First-principles data

## ordered GaP0.5As0.5 in P3m1, #156, biaxial ε∥ = -1%, (0001) plane
r2SCANh results
calculated band gap: 1.83 eV
measured: unstrained GaP0.5As0.5 (alloy, F-43m): band gap = 2.0 eV (300 K)

## SrPb2O2I2 in C2/m
r2SCAN+rVV10 results
mean electron mass: 0.51 electron masses